Simulation summary

rock-salt tantalum monocarbide (space group No. 225)
functional: DFT (PBE)
density of states within about 0.2 eV of the Fermi level: 0.321 states/eV per atom
mean Fermi velocity: 9.479 10⁵ m/s

A15 Ta₃Sb
functional: DFT (PBE)
density of states within about 0.2 eV of the Fermi level: 0.344 states/eV per atom

fcc calcium, 3 GPa
functional: r²SCAN+D3(BJ)
remark: doubtful: the average over energy may be far from the value at the Fermi level itself, and can even change the other way
density of states within about 0.2 eV of the Fermi level: 1.144 states/eV per atom

TaNbSi (space group P3m1)
functional: rVV10
density of states within about 0.2 eV of the Fermi level: 0.495 states/eV per atom
mean Fermi velocity: 4.923 10⁵ m/s

orthorhombic Nb₂IrCu (space group No. 25)
functional: r2SCAN meta-GGA
density of states within about 0.2 eV of the Fermi level: 0.804 states/eV per atom
mean Fermi velocity: 3.400 10⁵ m/s
Drude plasma energy (mean over directions): 4.645 eV
resistivity times mean free path, ρλ (mean over directions): 10.13 10⁻¹⁶ Ω m²

D022 titanium trialuminide, 1.5 GPa
functional: DFT-LDA
density of states within about 0.2 eV of the Fermi level: 0.431 states/eV per atom
mean Fermi velocity: 4.608 10⁵ m/s

RuRh (space group R-3m)
functional: DFT (PBEsol)
density of states within about 0.2 eV of the Fermi level: 0.987 states/eV per atom
mean Fermi velocity: 6.256 10⁵ m/s
Drude plasma energy (mean over directions): 9.401 eV
Drude plasma energy (in the basal plane): 9.689 eV
Drude plasma energy (along c): 8.798 eV
resistivity times mean free path, ρλ (mean over directions): 4.064 10⁻¹⁶ Ω m²

rock-salt lanthanum phosphide, 4 GPa
functional: r2SCAN meta-GGA
remark: doubtful
density of states within about 0.2 eV of the Fermi level: 0.045 states/eV per atom

alpha-zirconium (space group No. 194), uniaxial strain ε = +2.4% along [112̄0]
functional: DFT (PBEsol)
density of states within about 0.2 eV of the Fermi level: 1.047 states/eV per atom
Drude plasma energy (mean over directions): 4.182 eV
resistivity times mean free path, ρλ (mean over directions): 12.09 10⁻¹⁶ Ω m²
energy relative to the unstrained cell: 2.871 meV/atom
uniaxial stress, positive in tension: 1.661 GPa

rock-salt hafnium monocarbide, 4 GPa
functional: DFT (PBEsol)
density of states within about 0.2 eV of the Fermi level: 0.144 states/eV per atom
shear modulus (Hill average): 201.7 GPa
Young's modulus (Hill average): 484.9 GPa
elastic constant C11: 592.1 GPa
elastic constant C12: 111.0 GPa
elastic constant C44: 179.2 GPa
measured: HfC (B1 NaCl, Fm-3m) at ambient pressure: C12 = 114 GPa (298 K), C44 = 180 GPa (298 K); HfC (Fm-3m) at ambient pressure: shear modulus = 193 GPa (polycrystal, 298 K, C/Hf 0.967, adjusted to zero porosity), Young's modulus = 480 GPa (ceramic), C11 = 500 GPa

A15 V3Si (space group Pm-3n)
functional: DFT (PBEsol)
density of states within about 0.2 eV of the Fermi level: 1.503 states/eV per atom

A15 Nb3Sn (space group Pm-3n)
functional: DFT (PBE)
density of states within about 0.2 eV of the Fermi level: 1.474 states/eV per atom

hexagonal ordered Ta₀.₅Nb₀.₅P (space group No. 187)
functional: vdW-DF-C09
density of states within about 0.2 eV of the Fermi level: 0.180 states/eV per atom
mean Fermi velocity: 3.501 10⁵ m/s

alpha-tin (space group No. 227), (001) plane strained biaxially by +3%
functional: r2SCAN meta-GGA
density of states within about 0.2 eV of the Fermi level: 0.050 states/eV per atom
energy relative to the unstrained cell: 12.80 meV/atom
mean in-plane stress, positive in tension: 1.822 GPa

trigonal LaAl₂Ge₂ (space group No. 164)
functional: r2SCAN meta-GGA
density of states within about 0.2 eV of the Fermi level: 0.346 states/eV per atom
Drude plasma energy (mean over directions): 4.364 eV
Drude plasma energy (in the basal plane): 5.183 eV
Drude plasma energy (along c): 1.846 eV
resistivity times mean free path, ρλ (mean over directions): 18.61 10⁻¹⁶ Ω m²
resistivity times mean free path, ρλ (in the basal plane): 13.51 10⁻¹⁶ Ω m²

tetragonal ordered Cd₀.₅Zn₀.₅O (space group No. 141)
functional: WC
density of states within about 0.2 eV of the Fermi level: 0.015 states/eV per atom

tetragonal Al₂TaRu₃ (space group No. 123)
functional: vdW-DF-cx
density of states within about 0.2 eV of the Fermi level: 0.354 states/eV per atom

AlB2-type titanium diboride (space group No. 191), (0001) plane strained biaxially by -4.5%
functional: DFT (PBE)
density of states within about 0.2 eV of the Fermi level: 0.112 states/eV per atom

B2 cobalt aluminide, uniaxial strain ε = +0.75% along [110]
functional: r2SCAN meta-GGA
density of states within about 0.2 eV of the Fermi level: 0.349 states/eV per atom
Drude plasma energy (mean over directions): 3.794 eV
resistivity times mean free path, ρλ (mean over directions): 19.74 10⁻¹⁶ Ω m²
energy relative to the unstrained cell: 0.717 meV/atom
uniaxial stress, positive in tension: 2.629 GPa

Pt2Al3 (space group P-3m1), +1% uniaxial strain along [0001], other dimensions held
functional: DFT (PBE)
density of states within about 0.2 eV of the Fermi level: 0.176 states/eV per atom
energy relative to the unstrained cell: 1.550 meV/atom
uniaxial stress, positive in tension: 3.010 GPa

trigonal NbWCN (space group No. 156)
functional: DFT (PBE)
density of states within about 0.2 eV of the Fermi level: 0.135 states/eV per atom

CrB-type niobium monoboride, +2.25% [010]/[001] shear strain
functional: DFT (PBE)
density of states within about 0.2 eV of the Fermi level: 0.234 states/eV per atom
mean Fermi velocity: 5.977 10⁵ m/s

monoclinic TiMo₃ (space group No. 10), lattice parameters set to WMo₃ values
functional: r2SCAN meta-GGA
density of states within about 0.2 eV of the Fermi level: 0.838 states/eV per atom
mean Fermi velocity: 4.324 10⁵ m/s
Drude plasma energy (mean over directions): 6.327 eV
resistivity times mean free path, ρλ (mean over directions): 7.475 10⁻¹⁶ Ω m²

hexagonal RhRu₅ (space group No. 187)
functional: DFT (PBEsol)
density of states within about 0.2 eV of the Fermi level: 0.878 states/eV per atom
Drude plasma energy (mean over directions): 7.915 eV
Drude plasma energy (in the basal plane): 8.143 eV
Drude plasma energy (along c): 7.439 eV
resistivity times mean free path, ρλ (mean over directions): 4.960 10⁻¹⁶ Ω m²
resistivity times mean free path, ρλ (in the basal plane): 4.815 10⁻¹⁶ Ω m²

3C-elemental silver
functional: PBE+D3(BJ)
density of states within about 0.2 eV of the Fermi level: 0.264 states/eV per atom
mean Fermi velocity: 14.22 10⁵ m/s

hexagonal molybdenum phosphide (space group No. 187)
functional: DFT (PBE)
density of states within about 0.2 eV of the Fermi level: 0.384 states/eV per atom
mean Fermi velocity: 6.271 10⁵ m/s

tetragonal vanadium diantimonide (space group No. 140), lattice parameters set to TiSb₂ values
functional: PW91
density of states within about 0.2 eV of the Fermi level: 0.938 states/eV per atom
largest spin moment on one atom: 0.002 μB

Mo (space group Im-3m), at 7.5 GPa
functional: DFT (PBE)
density of states within about 0.2 eV of the Fermi level: 0.625 states/eV per atom
mean Fermi velocity: 7.947 10⁵ m/s
shear modulus (Hill average): 127.2 GPa
Young's modulus (Hill average): 333.2 GPa
elastic constant C11: 504.1 GPa
elastic constant C12: 186.4 GPa
measured: Mo (Im-3m) at ambient pressure: C11 = 462 GPa (single crystal, 300 K); Mo (bcc, Im-3m) at ambient pressure: shear modulus = 126 GPa, Young's modulus = 330 GPa (293 K), C12 = 176 GPa

cubic NbTiMo₂ (space group No. 225)
functional: LAK
density of states within about 0.2 eV of the Fermi level: 1.216 states/eV per atom
mean Fermi velocity: 4.815 10⁵ m/s

NiAs-type IrSn (space group No. 194), (0001) plane strained biaxially by +0.8%
functional: optB88-vdW
density of states within about 0.2 eV of the Fermi level: 0.500 states/eV per atom
mean Fermi velocity: 6.441 10⁵ m/s
energy relative to the unstrained cell: 1.703 meV/atom
mean in-plane stress, positive in tension: 1.469 GPa

NbRu2Al (space group Fm-3m)
functional: DFT (PBEsol)
density of states within about 0.2 eV of the Fermi level: 0.082 states/eV per atom
shear modulus (Hill average): 126.1 GPa
Young's modulus (Hill average): 324.0 GPa
elastic constant C11: 431.7 GPa
elastic constant C12: 160.2 GPa
elastic constant C44: 120.0 GPa

A15 Ta₃Au (space group No. 223)
functional: DFT (PBE)
density of states within about 0.2 eV of the Fermi level: 1.450 states/eV per atom